Relaxed structures from a DFT study of Zr on Bi's site in Bi2Te3 (R-3m)

They can include metastable forms and reference structures, such as a clean host or a free molecule. Learned potentials proposed many of the starting structures, and made any amorphous part.

A periodic cell (Bi19Te30Zr, charge +1), relaxed in r2SCAN+rVV10:
50
Lattice="-10.9873 3.8061 0 -2.1975 6.3435 -10.4599 -2.1975 -8.8809 -10.4599" pbc="T T T"
Bi -13.176 0.006 -18.866
Bi -8.783 -0.039 -18.895
Te -13.197 2.534 -17.159
Te -10.983 -1.273 -17.128
Te -6.613 -1.303 -17.114
Te -13.172 -2.501 -14.256
Te -8.776 -2.498 -14.274
Te -4.359 -2.476 -14.294
Te -10.954 1.296 -14.224
Te -6.578 1.325 -14.25
Te -13.163 5.119 -14.229
Te -8.788 5.097 -14.22
Bi -6.585 -3.802 -12.578
Bi -13.186 -0.01 -12.554
Bi -10.979 -3.797 -12.496
Bi -8.822 0.02 -12.535
Bi -4.401 0.035 -12.523
Bi -6.584 3.809 -12.472
Bi -10.957 3.871 -12.499
Bi -13.177 7.624 -12.482
Te -2.212 -8.865 -10.452
Te -8.778 -5.064 -10.481
Te -10.993 -1.259 -10.466
Te -4.41 -4.947 -10.405
Te -6.468 -1.349 -10.396
Te -8.781 2.535 -10.416
Te -4.394 2.529 -10.434
Te -10.995 6.335 -10.432
Te -6.598 6.34 -10.433
Te -2.321 -1.295 -10.326
Zr -4.397 -2.542 -8.586
Bi -2.215 -6.372 -8.444
Bi -8.789 -2.521 -8.44
Bi -6.599 1.247 -8.378
Bi -11.007 1.276 -8.39
Bi -8.79 5.051 -8.376
Bi -4.395 5.052 -8.376
Bi -2.207 1.255 -8.342
Te -6.453 -3.749 -6.877
Te -2.377 -3.753 -6.833
Te -4.416 -0.21 -6.754
Te -8.828 -0.044 -6.653
Te -6.605 3.742 -6.637
Te -11.001 3.765 -6.617
Te -2.193 3.788 -6.639
Te -2.189 -1.243 -3.797
Te -4.381 2.549 -3.833
Te -8.774 2.568 -3.782
Bi -2.206 1.25 -2.085
Bi -6.589 1.304 -2.03

A periodic cell (Bi19Te30Zr, charge -1, atomic moments summing to 1.3 μB), relaxed in r2SCAN+rVV10:
50
Lattice="-10.9873 3.8061 0 -2.1975 6.3435 -10.4599 -2.1975 -8.8809 -10.4599" pbc="T T T"
Bi -13.173 -0.005 -18.889
Bi -8.753 -0.013 -18.917
Te -13.174 2.523 -17.16
Te -10.976 -1.268 -17.148
Te -6.61 -1.302 -17.122
Te -13.157 -2.485 -14.268
Te -8.793 -2.471 -14.265
Te -4.36 -2.487 -14.293
Te -10.936 1.288 -14.238
Te -6.575 1.316 -14.248
Te -13.154 5.124 -14.228
Te -8.8 5.085 -14.221
Bi -6.589 -3.808 -12.564
Bi -13.183 0 -12.558
Bi -10.99 -3.776 -12.496
Bi -8.807 0.027 -12.528
Bi -4.385 0.028 -12.532
Bi -10.979 3.828 -12.507
Bi -13.206 7.657 -12.488
Bi -6.621 3.799 -12.448
Te -8.783 -5.072 -10.486
Te -10.998 -1.253 -10.471
Te -6.585 6.332 -10.46
Te -4.402 -4.957 -10.439
Te -6.472 -1.339 -10.419
Te -8.79 2.54 -10.416
Te -4.406 2.523 -10.438
Te -11.013 6.338 -10.436
Te -2.282 -1.284 -10.331
Zr -4.383 -2.549 -8.557
Bi -2.176 -6.341 -8.38
Bi -8.764 -2.524 -8.45
Bi -11.014 1.271 -8.365
Bi -4.382 5.049 -8.39
Bi -8.79 5.076 -8.401
Bi -2.227 1.239 -8.345
Bi -6.591 1.254 -8.332
Te -6.464 -3.779 -6.866
Te -2.382 -3.735 -6.803
Te -4.41 -0.245 -6.752
Te -8.82 -0.056 -6.644
Te -11 3.771 -6.628
Te -6.606 3.767 -6.635
Te -2.199 3.776 -6.641
Te -2.219 -1.219 -3.79
Te -4.387 2.525 -3.825
Te -8.772 2.579 -3.78
Bi -2.223 1.263 -2.071
Bi -6.615 1.274 -2.024
Te -0.013 0.006 -0.003

A periodic cell (Bi19Te30Zr, atomic moments summing to 0.7 μB), relaxed in r2SCAN+rVV10 with forces of up to 0.10 eV/Å left:
50
Lattice="-10.9873 3.8061 0 -2.1975 6.3435 -10.4599 -2.1975 -8.8809 -10.4599" pbc="T T T"
Bi -13.177 0.005 -18.865
Bi -8.77 -0.003 -18.893
Te -13.202 2.527 -17.15
Te -10.982 -1.273 -17.139
Te -6.608 -1.294 -17.126
Te -13.176 -2.492 -14.265
Te -8.78 -2.492 -14.272
Te -4.372 -2.471 -14.291
Te -6.584 1.328 -14.268
Te -10.942 1.306 -14.236
Te -13.141 5.114 -14.235
Te -8.787 5.096 -14.222
Bi -6.587 -3.786 -12.565
Bi -13.17 0.003 -12.56
Bi -10.991 -3.782 -12.496
Bi -8.801 0.032 -12.545
Bi -4.392 0.031 -12.52
Bi -6.61 3.797 -12.46
Bi -10.966 3.861 -12.493
Bi -13.185 7.621 -12.481
Te -2.211 -8.866 -10.458
Te -8.789 -5.065 -10.482
Te -10.999 -1.247 -10.483
Te -4.406 -4.969 -10.434
Te -6.485 -1.344 -10.403
Te -8.777 2.533 -10.419
Te -4.398 2.528 -10.434
Te -10.994 6.34 -10.433
Te -6.593 6.342 -10.443
Te -2.295 -1.293 -10.335
Zr -4.401 -2.567 -8.573
Bi -2.199 -6.341 -8.435
Bi -8.788 -2.532 -8.428
Bi -6.604 1.225 -8.38
Bi -10.994 1.256 -8.368
Bi -8.79 5.053 -8.386
Bi -4.393 5.054 -8.382
Bi -2.213 1.236 -8.349
Te -6.473 -3.753 -6.854
Te -2.366 -3.75 -6.823
Te -4.414 -0.193 -6.742
Te -8.816 -0.063 -6.632
Te -6.607 3.743 -6.644
Te -10.998 3.759 -6.619
Te -2.199 3.781 -6.64
Te -2.192 -1.254 -3.792
Te -8.776 2.574 -3.777
Te -4.389 2.555 -3.822
Bi -2.214 1.245 -2.083
Bi -6.596 1.297 -2.024

A periodic cell (Bi37Te57Zr, charge +1), relaxed in r2SCAN+rVV10:
95
Lattice="-4.3949 10.1496 -10.4599 -15.3822 3.8061 0 -4.3949 12.687 10.4599" pbc="T T T"
Bi -17.594 12.684 -8.43
Bi -13.203 12.674 -8.438
Bi -8.804 12.675 -8.433
Te -13.175 15.216 -6.759
Te -4.395 7.611 -6.732
Te -15.381 11.415 -6.735
Te -10.988 11.42 -6.728
Te -6.593 11.413 -6.734
Te -17.579 15.225 -6.738
Te -8.786 15.208 -6.736
Te -13.185 17.768 -3.765
Te -10.991 6.361 -3.726
Te -6.594 6.361 -3.727
Te -17.579 10.173 -3.721
Te -13.18 10.168 -3.721
Te -8.786 10.163 -3.725
Te -4.398 10.177 -3.741
Te -15.375 13.971 -3.717
Te -10.969 13.966 -3.697
Te -6.585 13.977 -3.721
Te -17.58 17.779 -3.712
Te -8.782 17.769 -3.714
Bi -6.59 8.891 -2.059
Bi -17.562 12.702 -2.057
Bi -13.18 5.086 -2.034
Bi -8.791 5.088 -2.023
Bi -4.388 5.078 -2.033
Bi -15.364 8.891 -2.026
Bi -10.978 8.887 -2.019
Bi -13.177 12.687 -2.005
Bi -8.791 12.712 -2.037
Bi -19.77 16.529 -2.049
Bi -15.363 16.517 -2.017
Bi -10.968 16.527 -2.011
Bi -6.571 16.517 -2.006
Bi -17.581 20.326 -2.008
Bi -13.171 20.314 -2.023
Bi -8.775 20.315 -2.024
Te -0.004 0.005 0.003
Te -10.988 3.813 0
Te -6.591 3.83 0.007
Te -2.2 3.829 0.008
Te -13.186 7.62 -0.005
Te -8.782 7.622 0.001
Te -15.39 11.431 -0.006
Te -10.968 11.421 0.013
Te -13.187 15.221 0.021
Te -8.785 15.217 0.019
Te -19.777 19.031 0.013
Te -15.392 19.04 0.025
Te -10.992 19.031 0.011
Te -21.978 22.842 0.007
Te -17.582 22.838 0.007
Te -13.193 22.834 0.003
Te -4.403 7.766 0.078
Te -6.474 11.342 0.086
Te -17.693 15.172 0.088
Zr -4.42 10.144 1.843
Bi -15.396 6.334 2.027
Bi -11.006 6.339 2.013
Bi -6.6 6.328 2.027
Bi -17.61 10.141 2.009
Bi -8.805 10.145 2.035
Bi -13.212 10.154 2.016
Bi -6.607 13.946 2.039
Bi -15.391 13.967 2.035
Bi -11.002 13.955 2.046
Bi -17.58 17.769 2.048
Bi -13.197 17.761 2.045
Bi -8.806 17.759 2.038
Bi -19.79 21.561 2.032
Bi -15.39 21.569 2.046
Bi -11.003 21.562 2.034
Te -6.442 8.963 3.616
Te -17.766 12.787 3.556
Te -19.778 16.293 3.573
Te -15.407 8.892 3.704
Te -10.997 8.89 3.705
Te -13.204 12.684 3.731
Te -8.796 12.684 3.738
Te -15.382 16.491 3.747
Te -10.989 16.494 3.742
Te -6.594 16.475 3.729
Te -17.584 20.294 3.74
Te -13.184 20.295 3.74
Te -15.386 11.434 6.748
Te -10.99 11.433 6.746
Te -6.6 11.443 6.74
Te -17.592 15.232 6.731
Te -13.188 15.237 6.742
Te -19.788 19.038 6.734
Te -8.797 15.267 6.756
Bi -15.38 13.974 8.434
Bi -10.99 13.962 8.446
Bi -6.575 13.965 8.443

A periodic cell (Bi37Te57Zr, atomic moments summing to 0.7 μB), relaxed in r2SCAN+rVV10:
95
Lattice="-4.3949 10.1496 -10.4599 -15.3822 3.8061 0 -4.3949 12.687 10.4599" pbc="T T T"
Bi -17.588 12.68 -8.436
Bi -13.197 12.676 -8.447
Bi -8.802 12.685 -8.444
Te -13.178 15.213 -6.755
Te -4.394 7.607 -6.738
Te -15.376 11.416 -6.74
Te -10.985 11.421 -6.74
Te -6.593 11.418 -6.742
Te -17.576 15.223 -6.745
Te -8.782 15.217 -6.735
Te -13.184 17.757 -3.762
Te -10.987 6.358 -3.727
Te -6.586 6.363 -3.724
Te -17.58 10.158 -3.731
Te -13.175 10.176 -3.728
Te -8.775 10.161 -3.725
Te -4.401 10.169 -3.747
Te -15.362 13.976 -3.719
Te -10.948 13.958 -3.705
Te -6.584 13.974 -3.723
Te -17.576 17.781 -3.71
Te -8.778 17.769 -3.714
Bi -6.576 8.895 -2.05
Bi -17.561 12.698 -2.061
Bi -13.175 5.085 -2.036
Bi -8.78 5.088 -2.024
Bi -4.38 5.089 -2.028
Bi -15.36 8.896 -2.034
Bi -10.972 8.893 -2.024
Bi -13.157 12.698 -2.008
Bi -8.772 12.703 -2.031
Bi -19.765 16.51 -2.045
Bi -15.371 16.503 -2.007
Bi -10.975 16.513 -2.014
Bi -6.567 16.507 -2.012
Bi -17.566 20.318 -2.017
Bi -13.181 20.3 -2.028
Bi -8.779 20.31 -2.03
Te -0.002 0.004 0
Te -10.986 3.809 -0.006
Te -6.591 3.823 -0.002
Te -2.192 3.825 -0.002
Te -13.183 7.617 -0.011
Te -8.782 7.62 -0.001
Te -15.383 11.434 -0.014
Te -10.969 11.418 0.003
Te -13.175 15.223 0.01
Te -8.78 15.215 0.013
Te -19.768 19.028 0.009
Te -15.385 19.045 0.014
Te -10.989 19.028 0.007
Te -21.974 22.839 0.002
Te -17.579 22.839 0
Te -13.183 22.836 -0.004
Te -4.398 7.751 0.063
Te -6.478 11.348 0.071
Te -17.685 15.172 0.072
Zr -4.419 10.131 1.879
Bi -15.392 6.338 2.021
Bi -10.999 6.337 2.009
Bi -17.61 10.156 2.004
Bi -13.206 10.152 2.008
Bi -10.996 13.946 2.034
Bi -6.593 13.925 2.035
Bi -15.396 13.953 2.048
Bi -13.203 17.752 2.035
Bi -8.801 17.754 2.031
Bi -19.785 21.555 2.027
Bi -15.392 21.567 2.03
Bi -11.004 21.561 2.026
Bi -6.605 6.343 2.056
Bi -8.794 10.134 2.059
Bi -17.592 17.758 2.06
Te -6.447 8.958 3.621
Te -17.736 12.771 3.577
Te -19.78 16.302 3.589
Te -15.402 8.893 3.698
Te -10.998 8.883 3.707
Te -13.194 12.677 3.727
Te -8.792 12.679 3.74
Te -15.383 16.484 3.744
Te -10.989 16.487 3.729
Te -6.587 16.468 3.719
Te -17.58 20.294 3.736
Te -13.187 20.291 3.729
Te -15.38 11.426 6.741
Te -10.982 11.437 6.74
Te -6.598 11.441 6.737
Te -17.587 15.23 6.73
Te -13.185 15.235 6.738
Te -19.775 19.041 6.729
Te -8.791 15.275 6.754
Bi -15.373 13.964 8.427
Bi -10.978 13.975 8.445
Bi -6.572 13.967 8.434

A periodic cell (Bi37Te57Zr, charge +1), relaxed in r2SCAN+rVV10:
95
Lattice="-4.3949 10.1496 -10.4599 -15.3822 3.8061 0 -4.3949 12.687 10.4599" pbc="T T T"
Bi -17.584 12.69 -8.41
Bi -13.196 12.689 -8.414
Bi -8.797 12.686 -8.412
Te -4.398 7.618 -6.697
Te -15.385 11.422 -6.694
Te -10.992 11.425 -6.696
Te -6.595 11.426 -6.696
Te -17.579 15.235 -6.7
Te -13.175 15.241 -6.707
Te -8.793 15.227 -6.696
Te -10.987 6.348 -3.76
Te -6.593 6.355 -3.756
Te -17.573 10.161 -3.76
Te -13.177 10.157 -3.753
Te -8.786 10.154 -3.759
Te -4.391 10.161 -3.777
Te -15.372 13.961 -3.754
Te -6.584 13.967 -3.756
Te -17.575 17.768 -3.753
Te -8.796 17.765 -3.753
Te -10.968 13.955 -3.741
Te -13.192 17.76 -3.735
Bi -4.393 5.065 -2.054
Bi -6.6 8.887 -2.072
Bi -17.568 12.693 -2.073
Bi -8.804 12.707 -2.057
Bi -19.775 16.516 -2.067
Bi -13.185 5.079 -2.047
Bi -8.799 5.08 -2.033
Bi -15.371 8.883 -2.04
Bi -10.987 8.879 -2.032
Bi -13.186 12.682 -2.017
Bi -15.358 16.516 -2.045
Bi -10.97 16.514 -2.017
Bi -6.585 16.515 -2.026
Bi -17.589 20.318 -2.028
Bi -13.181 20.323 -2.026
Bi -8.781 20.307 -2.038
Te -0.003 0.006 0.005
Te -10.987 3.813 0.004
Te -6.591 3.829 0.01
Te -2.2 3.826 0.01
Te -13.185 7.618 -0.001
Te -8.783 7.622 0.001
Te -15.385 11.427 -0.005
Te -10.972 11.421 0.012
Te -13.198 15.225 0.018
Te -8.787 15.216 0.02
Te -19.783 19.034 0.005
Te -15.397 19.028 0.015
Te -10.992 19.032 0.01
Te -21.978 22.843 0.005
Te -17.584 22.844 0.005
Te -13.193 22.841 0.01
Te -4.396 7.763 0.082
Te -6.475 11.354 0.087
Te -17.7 15.163 0.089
Zr -4.405 10.153 1.854
Bi -15.389 6.343 2.045
Bi -10.993 6.349 2.033
Bi -6.592 6.342 2.037
Bi -17.598 10.148 2.036
Bi -13.199 10.157 2.039
Bi -8.795 10.155 2.047
Bi -15.388 13.971 2.045
Bi -6.605 13.95 2.047
Bi -17.577 17.766 2.047
Bi -8.799 17.766 2.05
Bi -19.786 21.565 2.047
Bi -10.998 13.961 2.059
Bi -13.187 17.769 2.056
Bi -15.387 21.571 2.053
Bi -10.995 21.572 2.051
Te -6.431 8.98 3.6
Te -17.753 12.789 3.595
Te -19.782 16.304 3.599
Te -15.401 8.896 3.751
Te -10.987 8.894 3.754
Te -13.209 12.696 3.763
Te -8.799 12.693 3.771
Te -15.387 16.5 3.77
Te -10.992 16.501 3.773
Te -6.598 16.482 3.759
Te -17.589 20.293 3.764
Te -13.191 20.307 3.771
Te -15.39 11.427 6.704
Te -10.988 11.427 6.709
Te -6.596 11.421 6.705
Te -17.588 15.225 6.695
Te -13.185 15.23 6.706
Te -8.791 15.252 6.722
Te -19.783 19.027 6.704
Bi -15.387 13.967 8.416
Bi -11.001 13.956 8.433
Bi -6.578 13.952 8.43

A periodic cell (Bi37Te57Zr, atomic moments summing to 0.7 μB), relaxed in r2SCAN+rVV10:
95
Lattice="-4.3949 10.1496 -10.4599 -15.3822 3.8061 0 -4.3949 12.687 10.4599" pbc="T T T"
Bi -17.58 12.687 -8.418
Bi -13.189 12.688 -8.424
Bi -8.796 12.693 -8.425
Te -4.395 7.615 -6.703
Te -15.381 11.422 -6.702
Te -10.988 11.425 -6.706
Te -6.595 11.427 -6.706
Te -17.577 15.232 -6.705
Te -13.18 15.235 -6.704
Te -8.788 15.23 -6.694
Te -10.977 6.347 -3.763
Te -6.588 6.346 -3.756
Te -17.573 10.152 -3.761
Te -13.173 10.158 -3.758
Te -8.783 10.156 -3.761
Te -4.388 10.16 -3.772
Te -15.357 13.966 -3.757
Te -6.575 13.96 -3.753
Te -17.574 17.759 -3.751
Te -8.789 17.761 -3.755
Te -10.958 13.953 -3.743
Te -13.193 17.752 -3.735
Bi -13.181 5.077 -2.055
Bi -6.59 8.885 -2.063
Bi -17.566 12.694 -2.061
Bi -8.788 12.701 -2.053
Bi -19.765 16.504 -2.051
Bi -8.788 5.078 -2.035
Bi -4.387 5.074 -2.048
Bi -15.37 8.88 -2.049
Bi -10.978 8.88 -2.035
Bi -13.177 12.683 -2.021
Bi -15.364 16.498 -2.04
Bi -10.968 16.504 -2.017
Bi -6.581 16.507 -2.03
Bi -17.577 20.311 -2.035
Bi -13.194 20.306 -2.033
Bi -8.788 20.305 -2.048
Te -15.38 3.811 -0.002
Te -10.985 3.81 0
Te -6.59 3.817 -0.005
Te -2.194 3.819 -0.001
Te -13.181 7.616 -0.005
Te -8.78 7.617 -0.002
Te -15.38 11.425 -0.008
Te -10.968 11.418 0.007
Te -13.191 15.223 0.011
Te -8.786 15.216 0.012
Te -19.777 19.031 0.004
Te -15.381 19.035 0.001
Te -10.987 19.033 0.005
Te -21.974 22.84 0
Te -17.58 22.84 -0.001
Te -13.182 22.843 0.002
Te -4.392 7.75 0.057
Te -6.483 11.358 0.072
Te -17.686 15.173 0.075
Zr -4.408 10.149 1.888
Bi -15.386 6.344 2.039
Bi -10.988 6.349 2.03
Bi -17.602 10.156 2.032
Bi -13.194 10.156 2.033
Bi -15.405 13.968 2.044
Bi -10.992 13.956 2.05
Bi -13.19 17.765 2.045
Bi -8.793 17.76 2.042
Bi -19.783 21.561 2.041
Bi -15.383 21.568 2.039
Bi -10.992 21.571 2.041
Bi -6.594 6.349 2.062
Bi -8.775 10.149 2.055
Bi -6.588 13.942 2.056
Bi -17.581 17.772 2.064
Te -6.447 8.964 3.622
Te -17.727 12.772 3.618
Te -19.771 16.315 3.591
Te -15.399 8.896 3.744
Te -10.983 8.892 3.752
Te -13.206 12.695 3.755
Te -8.793 12.69 3.771
Te -15.386 16.499 3.769
Te -10.989 16.498 3.763
Te -6.593 16.482 3.758
Te -17.582 20.303 3.766
Te -13.187 20.304 3.763
Te -15.385 11.421 6.7
Te -10.989 11.425 6.702
Te -6.59 11.418 6.699
Te -17.583 15.224 6.69
Te -13.18 15.225 6.701
Te -8.786 15.252 6.717
Te -19.771 19.027 6.695
Bi -15.383 13.961 8.408
Bi -10.989 13.97 8.434
Bi -6.576 13.953 8.419

A periodic cell (Bi19Te30Zr, charge +1), relaxed in HSE06 with forces of up to 0.10 eV/Å left:
50
Lattice="-10.9873 3.8061 0 -2.1975 6.3435 -10.4599 -2.1975 -8.8809 -10.4599" pbc="T T T"
Bi -13.174 -0.005 -18.872
Bi -8.773 -0.038 -18.899
Te -10.976 -1.278 -17.17
Te -13.205 2.522 -17.209
Te -6.608 -1.31 -17.143
Te -4.366 -2.476 -14.265
Te -13.177 -2.494 -14.227
Te -8.762 -2.499 -14.237
Te -10.964 1.279 -14.16
Te -6.566 1.321 -14.211
Te -13.16 5.118 -14.177
Te -8.8 5.104 -14.172
Bi -6.58 -3.795 -12.563
Bi -10.98 -3.795 -12.494
Bi -13.201 -0.011 -12.543
Bi -8.815 0.019 -12.531
Bi -4.401 0.028 -12.512
Bi -6.586 3.812 -12.466
Bi -10.957 3.872 -12.491
Bi -13.176 7.63 -12.476
Te -8.78 -5.064 -10.48
Te -10.989 -1.261 -10.467
Te -2.209 -8.862 -10.45
Te -4.408 -4.932 -10.396
Te -6.461 -1.354 -10.389
Te -8.783 2.533 -10.417
Te -4.396 2.529 -10.44
Te -10.999 6.331 -10.438
Te -6.597 6.342 -10.435
Te -2.327 -1.298 -10.324
Zr -4.394 -2.537 -8.626
Bi -2.221 -6.364 -8.448
Bi -8.779 -2.523 -8.44
Bi -6.593 1.24 -8.386
Bi -11.019 1.275 -8.396
Bi -8.791 5.048 -8.385
Bi -4.393 5.047 -8.381
Bi -2.208 1.246 -8.35
Te -6.421 -3.742 -6.933
Te -2.406 -3.739 -6.879
Te -4.412 -0.233 -6.796
Te -8.83 -0.04 -6.693
Te -6.611 3.74 -6.671
Te -2.192 3.782 -6.67
Te -11 3.764 -6.65
Te -2.184 -1.227 -3.759
Te -8.775 2.57 -3.753
Te -4.383 2.566 -3.791
Bi -2.208 1.257 -2.079
Bi -6.592 1.313 -2.021

A periodic cell (Bi19Te30Zr, net moment 1 μB), relaxed in HSE06:
50
Lattice="-10.9873 3.8061 0 -2.1975 6.3435 -10.4599 -2.1975 -8.8809 -10.4599" pbc="T T T"
Bi -13.179 -0.005 -18.87
Bi -8.764 -0.001 -18.894
Te -10.978 -1.28 -17.175
Te -13.212 2.516 -17.194
Te -6.606 -1.295 -17.15
Te -4.369 -2.476 -14.26
Te -13.182 -2.489 -14.232
Te -8.77 -2.49 -14.236
Te -10.968 1.287 -14.168
Te -6.57 1.326 -14.225
Te -13.139 5.119 -14.179
Te -8.803 5.107 -14.169
Bi -6.578 -3.779 -12.55
Bi -10.99 -3.782 -12.494
Bi -13.184 -0.002 -12.536
Bi -8.799 0.031 -12.539
Bi -4.391 0.018 -12.503
Bi -6.607 3.804 -12.463
Bi -10.973 3.863 -12.485
Bi -13.183 7.635 -12.48
Te -2.21 -8.868 -10.459
Te -8.79 -5.061 -10.479
Te -10.995 -1.249 -10.483
Te -4.406 -4.959 -10.422
Te -6.485 -1.34 -10.409
Te -2.291 -1.293 -10.352
Te -8.774 2.535 -10.429
Te -4.396 2.527 -10.441
Te -10.996 6.335 -10.441
Te -6.593 6.343 -10.447
Zr -4.393 -2.558 -8.603
Bi -2.205 -6.337 -8.437
Bi -8.777 -2.538 -8.422
Bi -6.592 1.216 -8.386
Bi -2.223 1.212 -8.362
Bi -11.014 1.257 -8.377
Bi -8.79 5.048 -8.393
Bi -4.393 5.053 -8.387
Te -6.466 -3.754 -6.91
Te -2.364 -3.758 -6.865
Te -4.416 -0.203 -6.766
Te -8.821 -0.057 -6.673
Te -6.61 3.741 -6.679
Te -10.998 3.761 -6.654
Te -2.201 3.773 -6.679
Te -2.187 -1.235 -3.764
Te -8.772 2.578 -3.753
Te -4.381 2.569 -3.788
Bi -2.213 1.251 -2.077
Bi -6.593 1.314 -2.021

A periodic cell (Bi19Te30Zr, charge -1, net moment 2 μB), relaxed in HSE06:
50
Lattice="-10.9873 3.8061 0 -2.1975 6.3435 -10.4599 -2.1975 -8.8809 -10.4599" pbc="T T T"
Bi -13.17 -0.01 -18.896
Bi -8.737 0.001 -18.918
Te -10.966 -1.274 -17.195
Te -6.597 -1.307 -17.154
Te -13.193 2.515 -17.203
Te -4.369 -2.493 -14.257
Te -13.174 -2.481 -14.236
Te -8.778 -2.482 -14.219
Te -10.945 1.275 -14.167
Te -6.575 1.311 -14.205
Te -13.141 5.124 -14.178
Te -8.821 5.096 -14.167
Bi -10.997 -3.77 -12.494
Bi -6.578 -3.796 -12.532
Bi -13.193 -0.006 -12.546
Bi -8.797 0.021 -12.522
Bi -4.383 0.022 -12.526
Bi -10.983 3.831 -12.493
Bi -13.204 7.665 -12.484
Bi -6.63 3.797 -12.447
Te -8.787 -5.068 -10.481
Te -10.992 -1.252 -10.474
Te -6.586 6.336 -10.46
Te -4.396 -4.954 -10.437
Te -6.47 -1.339 -10.417
Te -8.795 2.538 -10.423
Te -4.408 2.523 -10.446
Te -11.015 6.339 -10.439
Te -2.28 -1.29 -10.344
Zr -4.372 -2.54 -8.589
Bi -2.178 -6.334 -8.389
Bi -8.758 -2.524 -8.444
Bi -2.23 1.216 -8.361
Bi -11.022 1.266 -8.366
Bi -4.38 5.045 -8.396
Bi -8.793 5.069 -8.411
Bi -6.596 1.238 -8.349
Te -6.445 -3.763 -6.93
Te -2.39 -3.74 -6.86
Te -4.416 -0.232 -6.771
Te -8.819 -0.054 -6.673
Te -10.998 3.77 -6.663
Te -6.614 3.758 -6.677
Te -2.197 3.771 -6.683
Te -2.212 -1.216 -3.758
Te -8.772 2.585 -3.753
Te -4.385 2.555 -3.777
Bi -2.224 1.257 -2.066
Bi -6.617 1.291 -2.018
Te -0.01 0.005 -0.002

A periodic cell (Bi19Te30Zr, charge +1), relaxed in DD-RSH-CAM with forces of up to 0.12 eV/Å left:
50
Lattice="-10.9873 3.8061 0 -2.1975 6.3435 -10.4599 -2.1975 -8.8809 -10.4599" pbc="T T T"
Bi -13.175 -0.005 -18.862
Bi -8.775 -0.038 -18.891
Te -13.207 2.52 -17.184
Te -10.977 -1.28 -17.142
Te -6.61 -1.313 -17.115
Te -13.174 -2.492 -14.254
Te -8.758 -2.497 -14.264
Te -4.365 -2.472 -14.295
Te -10.963 1.279 -14.181
Te -6.563 1.326 -14.241
Te -13.157 5.119 -14.2
Te -8.799 5.109 -14.198
Bi -6.577 -3.797 -12.573
Bi -13.201 -0.011 -12.552
Bi -10.978 -3.795 -12.505
Bi -8.81 0.019 -12.54
Bi -4.401 0.027 -12.522
Bi -6.586 3.812 -12.477
Bi -10.957 3.869 -12.5
Bi -13.176 7.63 -12.487
Te -8.78 -5.063 -10.48
Te -10.989 -1.26 -10.468
Te -2.21 -8.862 -10.45
Te -4.409 -4.928 -10.392
Te -6.461 -1.357 -10.388
Te -8.783 2.533 -10.415
Te -4.395 2.528 -10.44
Te -11 6.331 -10.437
Te -6.598 6.34 -10.435
Te -2.329 -1.297 -10.319
Zr -4.396 -2.534 -8.615
Bi -2.223 -6.363 -8.439
Bi -8.778 -2.523 -8.43
Bi -6.593 1.237 -8.375
Bi -11.021 1.274 -8.384
Bi -8.793 5.049 -8.374
Bi -4.396 5.047 -8.371
Bi -2.209 1.247 -8.337
Te -6.415 -3.744 -6.917
Te -2.419 -3.736 -6.861
Te -4.411 -0.243 -6.772
Te -8.832 -0.044 -6.663
Te -6.614 3.735 -6.643
Te -11.001 3.76 -6.62
Te -2.193 3.782 -6.641
Te -2.183 -1.226 -3.788
Te -8.772 2.573 -3.781
Te -4.381 2.568 -3.822
Bi -2.207 1.261 -2.088
Bi -6.59 1.313 -2.031

A periodic cell (Bi19Te30Zr, net moment 1 μB), relaxed in DD-RSH-CAM:
50
Lattice="-10.9873 3.8061 0 -2.1975 6.3435 -10.4599 -2.1975 -8.8809 -10.4599" pbc="T T T"
Bi -13.18 -0.006 -18.861
Bi -8.765 -0.003 -18.886
Te -13.215 2.514 -17.172
Te -10.979 -1.283 -17.147
Te -6.607 -1.299 -17.121
Te -13.179 -2.486 -14.26
Te -8.766 -2.487 -14.263
Te -4.368 -2.47 -14.29
Te -6.568 1.33 -14.255
Te -10.964 1.287 -14.19
Te -13.135 5.119 -14.202
Te -8.802 5.111 -14.193
Bi -6.576 -3.78 -12.562
Bi -10.988 -3.782 -12.505
Bi -13.184 0 -12.548
Bi -8.794 0.031 -12.548
Bi -4.391 0.019 -12.515
Bi -6.607 3.803 -12.473
Bi -10.973 3.859 -12.492
Bi -13.182 7.634 -12.491
Te -2.21 -8.867 -10.459
Te -8.789 -5.06 -10.478
Te -10.992 -1.248 -10.483
Te -4.407 -4.954 -10.418
Te -6.482 -1.344 -10.406
Te -8.776 2.533 -10.424
Te -4.396 2.526 -10.44
Te -10.997 6.334 -10.44
Te -6.594 6.341 -10.447
Te -2.296 -1.294 -10.344
Zr -4.396 -2.557 -8.596
Bi -2.208 -6.336 -8.428
Bi -8.778 -2.538 -8.413
Bi -6.593 1.214 -8.376
Bi -11.015 1.257 -8.365
Bi -8.792 5.05 -8.382
Bi -4.395 5.053 -8.377
Bi -2.223 1.216 -8.349
Te -6.453 -3.752 -6.896
Te -2.384 -3.75 -6.847
Te -4.415 -0.22 -6.746
Te -6.614 3.736 -6.651
Te -8.824 -0.061 -6.643
Te -10.999 3.757 -6.623
Te -2.203 3.772 -6.649
Te -2.186 -1.232 -3.792
Te -8.769 2.58 -3.78
Te -4.379 2.572 -3.818
Bi -2.211 1.255 -2.085
Bi -6.591 1.313 -2.031
